DFT results

We ran r²SCANh on ScZnInO4 [R3m, No. 160] ((0001) plane strained biaxially by +3%) and found that its theoretical energy band gap is 3.03 eV. We ran DFT (r2SCAN) on SnWS4 [P-6m2] (remark: doubtful: the gap is so narrow that the bands may be crossed or inverted) and found that its theoretical energy band gap is 0.12 eV. We ran hybrid DFT (HSE06) on CsCl-type RbBr and found that its theoretical energy band gap is 5.11 eV. Measurements on RbBr (Fm-3m) find a band gap of 7.2 eV. When a sheet of GeSb2Se4 (-1% uniaxial strain in its plane, at right angles to a shortest lattice vector) is calculated with DFT (LDA) (remark: doubtful: the gap is so narrow that the bands may be crossed or inverted), the theoretical energy band gap is 0.04 eV. When RbYCr2O6 [P4/mmm, No. 123] (uniaxial ε_[100] = -3.6%, ε⊥ = 0) is calculated with HSEsol, the theoretical energy band gap is 0.00 eV. We ran DFT-PBE on ordered Cd0.25Zn0.5Hg0.25Se0.5Te0.5 [Cmm2, No. 35] (remark: doubtful: the gap is so narrow that the bands may be crossed or inverted) and found that its theoretical energy band gap is 0.08 eV. When AgNCO [R3m, No. 160] (using the NaNCO cell parameters) is calculated with HSE06@PBE, the theoretical energy band gap is 3.23 eV. We ran HSE06@PBE on Li3NbS4 [P-43m, No. 215] ((001) plane strained biaxially by +1.5%) and found that its theoretical energy band gap is 4.07 eV. We ran hybrid DFT (HSE06) on NaBiF2Br2 [P4mm, No. 99] ((001) plane strained biaxially by +1%) and found that its theoretical energy band gap is 2.53 eV. We ran PBE0 on HfZr2TiO8 [P2/m] (+2% biaxial strain in the (001) plane) and found that its theoretical energy band gap is 4.64 eV. We ran RPBE on Pd3AuBiSn [P3m1] and found that its theoretical energy band gap is 0.00 eV. When orthorhombic MgGeN2 [Pna21, No. 33] ((001) plane strained biaxially by -2.25%) is calculated with DFT-PBE, the theoretical energy band gap is 2.82 eV. Measurements on MgGeN2 (Pna21) find a band gap of 4.28 eV (film, optical transmittance).